First-principles data

1. orthorhombic CaCo2SiP in No. 42: OFR2 average volume per atom 14.0 Å^3/atom
2. tetragonal Pd2Ni in No. 139, under uniaxial strain of +2% in the [001] direction: OFR2 net magnetization 0.49 μB per atom
3. tetragonal AlAs in No. 136, under uniaxial strain of -1.2% in the [110] direction: optPBE-vdW E_strain 0.781 meV per atom, applied uniaxial stress (σ > 0 for tension) -0.813 GPa
4. orthorhombic Sn2Ge4SiC in No. 42, under uniaxial strain of +1.6% in the [001] direction: GFN1-xTB (tight binding) average volume per atom 22.1 Å^3/atom
5. trigonal HgMg3Se3Te in No. 156, biaxially strained by +2.4% in the (11-20) plane, cell otherwise fixed: r²SCAN+D3(BJ)-ATM E_strain 10.14 meV per atom, mean in-plane stress (negative in compression) 2.295 GPa
6. tetragonal SrS2 in No. 140: GGA-PBEsol average volume per atom 23.1 Å^3/atom
7. orthorhombic Mn2InGa2 in No. 65: HSE (remark: not the ground state; doubtful: it relaxed to a cell whose proportions differ from the given one's by over 8%) E_f -0.03 eV per atom
8. tetragonal BeMgZn2S4 in No. 111, under biaxial strain of -1.5% in the (100) plane: r²SCAN (remark: without LO-TO splitting) maximum zone-center phonon frequency (no LO-TO splitting) 497 cm-1
9. RbNaMg2P2 in P4mm, on the lattice of KNaMg2P2: HSE calculated E_g^dir 2.262 eV
10. tetragonal CoNiAg in No. 107: MACE-MPA-0 (machine-learned potential) K_0 135 GPa
11. Ba2CuO3 in Immm: HSE average volume per atom 17.0 Å^3/atom
12. rhombohedral CsYSeTe in No. 160: r²SCAN mass per unit volume 4.936 g/cc, mean nearest-neighbor separation 3.147 Å, unit-cell parameter a 4.385 Å, unit-cell edge length c 25.97 Å, mean distance between the yttrium site and the 6 closest atoms 3.011 Å
13. triclinic In2Ga4AsN3Sb2 in No. 1: optB86b-vdW (remark: doubtful: it includes the strain energy of another functional's geometry) E_f -0.04 eV per atom
14. HgYOSe in C2: GGA-PBEsol E_f -1.99 eV per atom
15. monoclinic Y2BiSbS6 in No. 6: GGA-PBEsol calculated bandgap 0.71 eV
16. trigonal Hf2SnPtSe8 in No. 156, constrained to the Hf2SnPtS8 lattice: r²SCAN+rVV10 lowest q = 0 optical phonon frequency ν_opt (minus sign if imaginary) 23.45 cm-1
17. tetragonal MgCdGe2Bi4 in No. 82: GGA-PBEsol D(E) averaged from about 0.4 eV below to about 0.4 eV above E_F 0.168 states/eV per atom
18. trigonal AlLaNi2As2 in No. 164: r²SCAN average volume per atom 16.8 Å^3/atom
19. rhombohedral ScHfP2 in No. 166: r²SCAN calculated bandgap 0.00 eV
20. rhombohedral SnZn3Se4 in No. 160: r²SCAN electron band mass 0.62 m_0
21. 4H-SnS2 in P63mc: evGW0@r²SCAN calculated bandgap 2.63 eV; vs measured: band gap 2.22 eV (4-layer polytype, optical absorption)
22. monoclinic Cu5In in No. 12: r²SCAN average volume per atom 13.1 Å^3/atom
23. BaIrNiGa in R3m: GGA-PBEsol E_f -0.29 eV per atom
24. SrAgCuGe2 in I-4m2: GGA-PBEsol ρ_0λ within the basal plane 16.40 10⁻¹⁶ Ω m², ρλ along the c-axis 10.16 10⁻¹⁶ Ω m², ν_H 0.284, longitudinal wave velocity of the polycrystalline aggregate 4.331 km/s, polycrystalline shear wave velocity 2.380 km/s, Debye temperature Θ_D from the average sound velocity 293.6 K